crystal, space group, case, observed, theory, remark, result
Sr2RuRhO6, R-3, -, -, HSE06 hybrid DFT, -, calculated widest gap near the Fermi level 1.318 eV; calculated gap between filled and empty levels 1.318 eV; largest spin moment on one atom 2.022 μB
ScAgSe2, "P-3m1, #164", -, -, r2SCAN meta-GGA, -, calculated widest gap near the Fermi level 0.980 eV; calculated gap between filled and empty levels 0.980 eV
Hf2TiSnS8, "P3m1, #156", "Sn_S^{×} center (site 8 of 8), 36-atom host supercell", -, M08-HX, "doubtful: the moment doesn't fit the electron count, so bands are partly filled on this k-mesh", calculated widest gap near the Fermi level 1.522 eV; calculated gap between filled and empty levels 0.000 eV; net spin moment of the cell 1 μB; largest spin moment on one atom 0.122 μB
CaS2O6, -, "Sc_Ca center in a sheet, substitution level 1/4", -, r²SCAN+D3(BJ), -, calculated widest gap near the Fermi level 5.661 eV; calculated gap between filled and empty levels 0.719 eV
CsGeO6I, "P312, #149", "Li_i^{×} center, 27-atom host supercell", -, HSE06 hybrid DFT, -, calculated widest gap near the Fermi level 2.839 eV; calculated gap between filled and empty levels 1.090 eV; net spin moment of the cell 1 μB; largest spin moment on one atom 0.136 μB
NaAlF4, P21/m, -, -, SCAN0, -, calculated widest gap near the Fermi level 10.21 eV; calculated gap between filled and empty levels 10.21 eV
Cu3Nb2O8, P-1, "Sc substituting for Cu (site 2 of 2), 16.7% Sc", "Cu3Nb2O8 (P-1): band gap 2.5 eV (film, 145 nm, 295 K, UV-vis absorption edge)", HSE12, not the ground state; doubtful, calculated widest gap near the Fermi level 2.724 eV
AgNO3, P21212, "Pb substituting for Ag, 1 in 8", -, DFT (PBEsol), -, calculated widest gap near the Fermi level 1.604 eV; calculated gap between filled and empty levels 0.000 eV
ferroelectric lithium tantalate, "R3c, #161", "Ba_Ta center, substitution level 1/8", undoped LiTaO3 (R3c): band gap 4.7 eV, HSE06 hybrid DFT, doubtful, calculated widest gap near the Fermi level 2.434 eV
SrMgGe, Pnma, "P substituting for Ge, 1 in 8", -, PBE0, "doubtful: a missing or small moment may come from starting with too little spin, or none", calculated widest gap near the Fermi level 0.541 eV; calculated gap between filled and empty levels 0.000 eV; net spin moment of the cell 0.000 μB; largest spin moment on one atom 0.000 μB
Ge3Zr2TiO9, P3, "Sn substituting for Ge (site 2 of 3), 1 in 9", -, HSE06 hybrid DFT, -, calculated widest gap near the Fermi level 3.680 eV; calculated gap between filled and empty levels 3.680 eV
Pb4SSe2Te, "R3m, #160", -, -, HSE06 hybrid DFT, -, calculated widest gap near the Fermi level 0.898 eV; calculated gap between filled and empty levels 0.898 eV
MgCd2Se3, "P1, #1", "Bi_Se center (site 1 of 6), substitution level 1/12", -, r2SCAN meta-GGA, "doubtful: the moment doesn't fit the electron count, so bands are partly filled on this k-mesh", calculated widest gap near the Fermi level 0.424 eV; calculated gap between filled and empty levels 0.000 eV
Sr2OI2, "Ibam, #72", "Te_I center, substitution level 1/12", -, HSE06 hybrid DFT, -, calculated widest gap near the Fermi level 2.351 eV; calculated gap between filled and empty levels 1.429 eV; net spin moment of the cell 1 μB; largest spin moment on one atom 0.613 μB
CaMo2O4, Imma, "Cr substituting for Mo, 1 in 8", -, HSE06 hybrid DFT, -, calculated widest gap near the Fermi level 2.211 eV; calculated gap between filled and empty levels 2.211 eV; net spin moment of the cell 0.000 μB; largest spin moment on one atom 2.588 μB
Mg2BeCdS4, "R3m, #160", "In_Cd center (site 1 of 2), substitution level 1/6", -, HSE06 hybrid DFT, -, calculated widest gap near the Fermi level 1.792 eV; calculated gap between filled and empty levels 0.649 eV; net spin moment of the cell 0.999 μB; largest spin moment on one atom 0.291 μB
Ge6SSe4Te, P3m1, "neutral S-on-Se antisite (site 2 of 4), 36-atom cell", -, r²SCANh, -, calculated widest gap near the Fermi level 0.625 eV; calculated gap between filled and empty levels 0.625 eV
LaInPo2, "Amm2, #38", "Tl_In center, substitution level 1/6", -, HSE06 hybrid DFT, -, calculated widest gap near the Fermi level 0.396 eV; calculated gap between filled and empty levels 0.396 eV
silver tetracyanoborate, "P-43m, #215", "F_C center, substitution level 1/12", -, DFT-LDA, -, calculated widest gap near the Fermi level 1.864 eV; calculated gap between filled and empty levels 0.521 eV
Mg2InCr3S8, "R-3m, #166", "Zn_Cr center, substitution level 1/6", -, r²SCAN+rVV10, not the ground state, calculated widest gap near the Fermi level 1.256 eV; calculated gap between filled and empty levels 0.000 eV
NiHgF6, R-3, "Ir substituting for Ni, 1 in 4", -, HSE06 hybrid DFT, doubtful, calculated widest gap near the Fermi level 0.952 eV
Hf3Sn2S7Se3, "P3m1, #156", "Te_Se center (site 1 of 3), substitution level 1/9", -, LC-ωPBE, -, calculated widest gap near the Fermi level 5.200 eV; calculated gap between filled and empty levels 5.200 eV
K2CrOF5, C2/c, "neutral O vacancy, 36-atom cell", -, HSE03, doubtful, calculated widest gap near the Fermi level 2.084 eV
Pb8S4Se3Te, P-1, "neutral Pb vacancy (site 2 of 4), 32-atom cell", -, HSE06 hybrid DFT, -, calculated widest gap near the Fermi level 0.997 eV; calculated gap between filled and empty levels 0.000 eV